silver zinc phosphate (space group I-4, No. 82) | r²SCAN | cell volume per atom 13.5 A^3/atom [experiment: AgZnPO4 (P21/c): volume = 14.08 Å³/atom (296 K, diffraction)]